- TaMnSe<sub>5</sub> in P2<sub>1</sub>/m, -0.75% uniaxial strain along [010]: PBEsol+DMFT (remark: not the ground state) computed band gap 0.00 eV
- 2H-WTe<sub>2</sub>, -0.75% uniaxial strain along [11-20]: r²SCAN+rVV10 computed band gap 0.95 eV [measured: WTe2 (1T' monolayer, Pmn21): band gap = 0.06 eV (monolayer, film, ARPES)]
- KYNiCl<sub>6</sub> in P312: LDA computed band gap 1.18 eV
- InAl5As5Sb in Cm, -0.8% uniaxial strain along [010]: HSE06 computed band gap 1.60 eV
- SnS<sub>2</sub> in P2<sub>1</sub>/c: HSE06+D3 computed band gap 3.05 eV [measured: SnS2 (P-3m1): band gap = 2.28 eV (single crystal, 300 K, indirect, XPS and IPES)]
- MgBeSnPbAs<sub>4</sub> in P1: SCAN0 computed band gap 1.18 eV
- Ru<sub>3</sub>Ir<sub>2</sub>Co<sub>5</sub> in P3m1: r²SCAN computed band gap 0.00 eV
- Ca2Ir3Pb in R-3m: rSCAN computed band gap 0.00 eV
- SrCd<sub>5</sub>Bi<sub>4</sub> in P-3m1, +1% uniaxial strain along [11-20]: HSE06 computed band gap 0.00 eV
- SrLaNaSTe<sub>2</sub> in Cmcm: HSE06 computed band gap 1.79 eV
- TaCo<sub>4</sub> in I4/m: PBEsol (remark: doubtful: it relaxed to a cell whose proportions differ from the given one's by over 8%) computed band gap 0.00 eV
- MgAg4Sn in F-43m: PBEsol+SOC computed band gap 0.00 eV